Calculated properties

When tetragonal NiZr2 in No. 140 (at 1.5 GPa) is calculated with DFT-r2SCAN, the calculated band gap is 0.00 eV. In experiments on NiZr2 (I4/mcm) at ambient pressure, the band gap is 0 eV (a metal, no gap).
When monoclinic tin(IV) oxide (SnO2) in No. 9 is calculated with revTPSS, the calculated band gap is 2.49 eV. In the lab, SnO2 (rutile, P42/mnm) shows a band gap of 3.5 eV.
When hexagonal SiSn in No. 187 (-2.4% biaxial strain in the (0001) plane) is calculated with PBE0, the calculated band gap is 1.27 eV.
When cubic sodium monosulfide (+3% biaxial strain in the (110) plane) is calculated with GW (G0W0@PBE), the calculated band gap is 4.00 eV.
We ran DFT-r2SCAN on trigonal AlCu2Ru in No. 164 and found that its calculated band gap is 0.00 eV.
When InBPSb in P3m1 is calculated with GW (G0W0@PBEsol), the calculated band gap is 0.74 eV.
We ran PBE0 on CsCl-type rubidium bromide and found that its calculated band gap is 6.00 eV. As measured, RbBr (rocksalt, Fm-3m) has a band gap of 7.4 eV.
When cubic mercury difluoride is calculated with TPSS, the calculated band gap is 1.12 eV.